DFT results

## BaAl2ZrO6 in R32, at 12 GPa
DFT-r2SCAN results
cell length a: 5.253 Å
unit-cell parameter c: 12.82 Å
calculated density: 6.155 g/cm^3
mean distance to the closest neighbouring atom: 1.961 Å
shortest Al–neighbor distance in the first coordination shell: 1.841 Å
largest Al–ligand distance in the first coordination shell: 1.958 Å

## Ti₆IrBi in #200, at 6 GPa
DFT-r2SCAN results
cell length a: 5.069 Å
calculated density: 8.779 g/cm^3
mean distance to the closest neighbouring atom: 2.490 Å

## CaK₂I₄ in #12
PET-MAD-S 1.6 (machine-learned potential) results
shear modulus (VRH average): 6.66 GPa
modulus of elasticity (Hill average): 16.74 GPa
isotropic Poisson ratio (VRH): 0.257
longitudinal wave velocity of the polycrystalline aggregate: 2.407 km s⁻¹
S-wave velocity of the polycrystalline material: 1.376 km s⁻¹
θ_D from the mean sound velocity: 130.7 K

## In₄GaSb₂As₃ in #8, +0.5% biaxial strain in the (100) plane
DFT-HSE06 results
calculated band gap: 0.17 eV

## Rh₄AuIn₃ in #123
BEEF-vdW results
density of states N(E) averaged over approximately E_F ± 0.2 eV: 0.553 states/eV per atom

## Sn4P5 in C2/m
SevenNet-l3i5 (machine-learned potential) results
remark: doubtful: it relaxed to a cell whose proportions differ from the given one's by over 8%
bulk modulus B_0: 47 GPa

## BaCa₃Ge₄O₁₂ in #6, -1.2% biaxial strain in the (100) plane
LC-ωPBE results
calculated band gap: 8.76 eV

## Mg₃GaN₃ in #194
DFT-HSE06 results
average electron effective mass: 0.23 m_e

## ZrTe (zirconium monotelluride) in #194, on the lattice of TiTe
OFR2 results
density of states N(E) averaged over approximately E_F ± 0.2 eV: 0.444 states/eV per atom
average electron speed at the Fermi level: 3.328 10⁵ m/s

## BaPbTaNbO₆ in #216
DFT-PBEsol results
bulk modulus B_0: 194 GPa

## ZrTiSn₂Se₂ in #99
PBEsol+SOC results
density of states N(E) averaged over approximately E_F ± 0.2 eV: 0.422 states/eV per atom

## ordered Ga₀.₄In₀.₆N in #12
GW (G0W0 from PBE) results
calculated band gap: 1.00 eV

## HfBi in #194
PET-OMAD-S (machine-learned potential) results
remark: without LO-TO splitting
maximum zone-center phonon frequency (no LO-TO splitting): 155 1/cm

## Rb₃FeH₆ in #225
N12 results
bulk modulus B_0: 23 GPa

## In₄AlP₃As₂ in #44
DFT-r2SCAN results
calculated density: 4.738 g/cm^3
mean distance to the closest neighbouring atom: 2.502 Å
cell length a: 4.162 Å
lattice parameter b: 20.89 Å
unit-cell parameter c: 5.876 Å
average distance from the Al site to its 4 nearest neighbors: 2.407 Å

## Zn₃InAlS₆ in #146
DFT-r2SCAN results
ΔH_f: -0.98 eV atom⁻¹

## Cs₂H₂SSe in #2, P-1 order with 100% unlike pairs
DFT-PBEsol results
ΔH_f: -0.76 eV atom⁻¹

## TiTaNiGa₅ in #123, on the lattice of TiTaNiAl5
DFT-r2SCAN results
bulk modulus B_0: 129 GPa

## MgTaCu₄ in #216
DFT-PBEsol results
density of states N(E) averaged over approximately E_F ± 0.2 eV: 0.701 states/eV per atom

## AgCuHgSnTe₄ in #82, -3% uniaxial strain along [100]
DFT-r2SCAN results
unit-cell parameter c: 12.66 Å
calculated density: 6.528 g/cm^3
mean distance to the closest neighbouring atom: 2.658 Å
shortest Hg–neighbor distance in the first coordination shell: 2.858 Å
largest Hg–ligand distance in the first coordination shell: 2.859 Å
average strain perpendicular to the loading direction: 1.209 %

## Rb2PdH6 in Fm-3m, +1% biaxial strain in the (001) plane
GW (G0W0 from r²SCAN) results
calculated band gap: 6.17 eV

## Sn₃S₄Te₂ in #164, on the lattice of Ti3S4Te2
TPSS results
calculated band gap: 0.00 eV

## Co₂WSi₃ in #115
PET-OMat-S (machine-learned potential) results
wavenumber of the lowest-lying optical phonon at the Brillouin zone centre (negative if imaginary): 193.1 1/cm

## MoIr2Co in Amm2
DFT-HSE06 results
calculated band gap: 0.00 eV

## ordered Ga₀.₄Al₀.₆P in #8, on the lattice of Ga2Al3As5
DFT-HSE06 results
calculated minimum direct band gap: 2.545 eV

## Ta3Rh in Cmcm
DFT-PBEsol results
density of states N(E) averaged over approximately E_F ± 0.2 eV: 0.798 states/eV per atom
shear modulus (VRH average): 85.02 GPa
modulus of elasticity (Hill average): 227.3 GPa
isotropic Poisson ratio (VRH): 0.337
longitudinal wave velocity of the polycrystalline aggregate: 4.606 km s⁻¹
S-wave velocity of the polycrystalline material: 2.285 km s⁻¹

## LaTaN₂O in #154
DFT-HSE06 results
calculated band gap: 2.24 eV
experiment: LaTaN2O (monoclinic perovskite, C2/m): band gap 1.95 eV (powder, UV-vis diffuse reflectance)

## ZrIrSi in #62
TM results
remark: doubtful: it includes the strain energy of another functional's geometry
structural energy difference relative to the P6̄2m form: -35.49 meV/atom

## AgPd₂Zn in #123, started as Cmmm
optB88-vdW results
cell volume per atom: 15.7 A^3/atom

## C₆H₂F₄O₂ in #14, +3% biaxial strain in the (010) plane, other dimensions held
DFT (LDA) results
calculated band gap: 3.23 eV

## SrFeCr₂O₈ in #164, -1% uniaxial strain along [11-20]
DFT (LDA) results
density of states N(E) averaged over approximately E_F ± 0.4 eV: 0.265 states/eV per atom
spin polarization near the Fermi level: -98.38 %
max. atomic spin moment m_s: 3.490 Bohr magnetons

## CaInSb in #194, at 2 GPa
DFT-HSE06 results
calculated band gap: 0.00 eV